Computed values

tetragonal Pb4 Se5 Sn1 (I4/mmm, #139) (+3% (001) biaxial strain) was studied in DFT (PBEsol), where its volume equals 29.6 Å³/atom.
LiTaO3 (R-3c) (at 8 GPa) was studied in DFT (PBE), where its volume equals 10.4 Å³/atom. As measured, LiTaO3 (R3c) at ambient pressure has a volume of 10.57 Å³/atom (293 K, diffraction).
Within PET-MAD-S 1.6 (machine-learned potential), NaBiSeTe (R3m) is found to have a volume of 30.0 Å³/atom.
rhombohedral Ni2 O6 Pt1 Te1 (R3, #146) (uniaxial strain ∥ [112̄0]: -2.4%) was studied in MACE-MPA-0 (machine-learned potential), where its volume equals 11.8 Å³/atom.
Within PET-OMat-S (machine-learned potential), tetragonal Hf1 N2 Ta1 (P4/mmm, #123) is found to have a volume of 11.2 Å³/atom.
Within DFT (PBE), TiO2-II (Pbcn) (-3% biaxial strain in the (010) plane) is found to have a volume of 10.2 Å³/atom. Measurements on unstrained TiO2 (P42/mnm) find a volume of 10.39 Å³/atom (diffraction).
Within PET-OMat-S (machine-learned potential), rhombohedral Cr2 Mn4 V1 W1 (R3̄m, #166) is found to have a volume of 11.9 Å³/atom.
thortveitite-type magnesium diarsenate was studied in DFT (PBEsol), where its volume equals 11.9 Å³/atom. As measured, Mg2As2O7 (C2/m) has a volume of 11.77 Å³/atom (diffraction).
Within DFT (PBEsol), Na3As-type trilithium phosphide (+2% (0001) biaxial strain) is found to have a volume of 15.2 Å³/atom. As measured, unstrained Li3P (P63/mmc) has a volume of 14.63 Å³/atom (167 K, diffraction).
InGaSSe (Pm) (+1.5% uniaxial strain along [100]) was studied in SevenNet-l3i5+D3(BJ) (machine-learned potential), where its volume equals 25.8 Å³/atom.
Within PET-OMAD-S (machine-learned potential), CsCl-type ScAl (+3% (111) biaxial strain) is found to have a volume of 19.8 Å³/atom.
Within GFN1-xTB (tight binding), trigonal ordered In₀.₂₅Ga₀.₇₅P (P3m1, #156) is found to have a volume of 23.2 Å³/atom.
tetragonal Cd1 Co2 O3 (I4̄m2, #119) was studied in DFT (PBE) (remark: not the ground state), where its volume equals 13.3 Å³/atom.
Within DFT-LDA, trigonal ordered CuS₀.₅Se₀.₅ (P3m1, #156) (+0.75% (0001) biaxial strain) is found to have a volume of 17.4 Å³/atom.
monoclinic ordered NbAs₀.₂₅P₀.₇₅ (C2, #5) (uniaxial strain ∥ [010]: +2%) was studied in DFT (PBEsol), where its volume equals 16.1 Å³/atom.
InGaAsSb (R3m) (-1.5% biaxial strain in the (0001) plane) was studied in DFT-LDA, where its volume equals 27.3 Å³/atom.
hexagonal-diamond Ge (P63/mmc) was studied in optB86b-vdW, where its volume equals 23.9 Å³/atom. In the lab, Ge (Fd-3m) shows a volume of 22.63 Å³/atom (298 K, diffraction).
cubic Cl6 Cs2 In1 Li1 (Fm3̄m, #225) (under 1.5 GPa) was studied in DFT (PBE), where its volume equals 27.1 Å³/atom. As measured, Cl6 Cs2 In1 Li1 (R-3m) at ambient pressure has a volume of 28.02 Å³/atom (diffraction).
Within r2SCAN meta-GGA, Ta3VO10 (Amm2) (-0.8% biaxial strain in the (001) plane) is found to have a volume of 16.1 Å³/atom.
WZ aluminium arsenide was studied in DFT (PBE), where its volume equals 23.6 Å³/atom. In experiments on AlAs (F-43m), the volume is 22.67 Å³/atom (diffraction).
Within Vashishta (force field), wurtzite indium(III) phosphide (uniaxial strain ∥ [11̄00]: -0.8%) is found to have a volume of 25.7 Å³/atom. In experiments on unstrained InP (F-43m), the volume is 25.03 Å³/atom (diffraction).
Within PET-OMat-S (machine-learned potential), IrAl5 (R-3c) (-1.6% biaxial strain in the (0001) plane) is found to have a volume of 15.1 Å³/atom.
Within DFT (PBEsol), Hf4Al2CN (P-3m1) is found to have a volume of 15.8 Å³/atom.
Within r2SCAN meta-GGA, cubic mercurous oxide (Pn3̄m, #224) is found to have a volume of 23.3 Å³/atom.
tetragonal Fe1 Mn1 O6 Sr2 (P4/mmm, #123) (+1.5% (001) biaxial strain) was studied in DFT (PBEsol), where its volume equals 11.1 Å³/atom.
TiSe2 (Pa-3) (at 2 GPa) was studied in PBE+D3(BJ), where its volume equals 19.9 Å³/atom. When TiSe2 (P-3m1) at ambient pressure is measured, the volume is 21.60 Å³/atom (diffraction).
Within PET-MAD-S 1.6 (machine-learned potential), monoclinic Al1 N4 Sc1 Y2 (P2/m, #10) is found to have a volume of 12.3 Å³/atom.
Within MACE-MPA-0 (machine-learned potential), tetragonal As1 Bi1 Ca1 Mn1 (I4/mmm, #139) is found to have a volume of 24.9 Å³/atom.
LaAu2 (P6/mmm) was studied in WC, where its volume equals 23.4 Å³/atom.
Within DFT (PBE), monoclinic C5 Ge1 Si2 (Cm, #8) (uniaxial strain ∥ [100]: -2%) is found to have a volume of 9.5 Å³/atom.
TaW (Cmmm) (-1.2% biaxial strain in the (001) plane) was studied in LAK, where its volume equals 17.4 Å³/atom.
Within optB88-vdW, Ag3Sb (Pmm2) (-1% uniaxial strain along [001]) is found to have a volume of 20.8 Å³/atom. As measured, unstrained Ag3Sb (Pmm2) has a volume of 18.69 Å³/atom (diffraction).